Computed values

At the PBEsol level, Zn₂Mg₂CaSrGe₄ in C222 (uniaxial [001] strain of +2%, laterally clamped) shows a strain-induced change in total energy of 1.887 meV atom⁻¹ and an applied uniaxial stress (σ > 0 for tension) of 1.616 GPa.
At the rVV10 level, C₆H₁₆Al₂Cl₄N₂ in P-1 (at a pressure of 0.5 GPa) shows an average volume per atom of 11 Å^3/atom.
According to vdW-DF-cx, Co2IrNi2Al5 in Amm2 (remark: doubtful: it includes the strain energy of another functional's geometry) has a formation energy per atom of -0.7 eV atom⁻¹.
Measurements on TiO2 (I41/amd) find a band gap of 3.3 eV (anatase, 298 K, stated as direct). At the WC level, anatase (TiO₂) shows a calculated band gap of 2.1 eV.
According to HSE06, Al₂Cd₃P₄ in C2/c has a calculated band gap of 1.8 eV.
At the TM level, GaNiAgSc in P-3m1 (remark: doubtful: it includes the strain energy of another functional's geometry) shows a formation energy per atom of -0.4 eV atom⁻¹.
According to rSCAN, SnSiO₄ in P6₃ has a calculated band gap of 3.8 eV.
At the PBEsol level, In7GaSb5As3 in P3m1 (at 4 GPa) shows an average volume per atom of 29 Å^3/atom.
At the r2SCAN level, TiZrHf₂O₈ in P-42m (+1% (001) biaxial strain) (remark: doubtful) shows a conduction-band effective mass of 2.84 m_0.
At the r²SCAN+D3(BJ) level, C₂₈H₂₄N₂O₄Te₄ in P-1 shows a formation energy per atom of -0.1 eV atom⁻¹.
At the PBEsol level, ZrAg₂Ba₂Se₄S in Cm shows an average volume per atom of 25 Å^3/atom.
At the PBEsol level, TaCo₂ScO₆ in R3 (remark: doubtful: the cells may be in different spin or electronic states, so their differences needn't come from the stated change) shows a single-crystal elastic constant C44 of 78.46 GPa and a largest local spin magnetic moment μ_spin of 2.059 μ_B.
At the r2SCAN level, SnSr₂O₂S₂ in C2/m shows a bulk elastic modulus of 66 GPa.
At the r2SCAN level, hexagonal SnMn₃ in P6₃/mmc shows a transverse elastic wave velocity in the polycrystal of 2.764 km s⁻¹ and a Θ_D (elastic) of 354.9 K.
At the SevenNet-l3i5 (machine-learned potential) level, Al₃NiPt₂Zr₂Hf in Cm (remark: doubtful: the cells may differ in a second way, such as a distortion that only some of them made, so their differences needn't come from the stated change) shows a total-energy difference E − E(ordered Amm2) of -7.103 meV atom⁻¹.
According to r2SCAN, VCsAs₂S₇ in C2 has a magnetic moment of 0.2 μB per atom.
According to optB88-vdW, LiAg₉ in Pmmm has an electronic DOS in a window of about ±0.2 eV centered on the Fermi energy of 0.261 states/eV per atom.
According to r²SCAN+rVV10, Mo₂W₂SeTe₇ in P3m1 (uniaxial [1-100] strain of -1%) (remark: doubtful: two programs disagree under rev-vdW-DF2) has a directionally averaged hole effective mass (harmonic mean) of 1.602 m_0.
At the MACE-MPA-0 (machine-learned potential) level, PbAl2ZrO6 in R32 shows a lowest ω_opt(Γ) (< 0 if imaginary) of -245.6 cm-1.
At the rev-vdW-DF2 level, Pt₃CrTe₈ in C2/m shows an average volume per atom of 25 Å^3/atom.
When unstrained Ni (Fm-3m) is measured, the band gap is 0 eV (a metal, no gap). According to r²SCAN+SOC, hcp Ni in P6₃/mmc (strained +1.5% in shear between [0001] and [1-100]) has a calculated band gap of 0.0 eV.
At the SCAN level, Ni₆FeGe in P4/mmm (uniaxial [001] strain of +1.6%, laterally clamped) shows an electronic DOS in a window of about ±0.2 eV centered on the Fermi energy of 0.564 states/eV per atom, an electron spin polarization in an energy window around E_F of -50.40 % and a largest local spin magnetic moment μ_spin of 3.225 μ_B.
According to HSE06, Sc₄Cu₄Se₇S in Imm2 (with the lattice vectors of Cu₄In₄Se₇S) has a calculated band gap of 2.2 eV.
At the HSE06 level, Cd₂SrBr₆ in C2/m shows a mass density of 4.243 g/cc, a mean nearest-neighbor separation of 2.746 Å, a unit cell dimension a of 14.41 Å, a cell length b of 5.445 Å, a cell length c of 9.708 Å and a conventional-cell β of 125.6 °.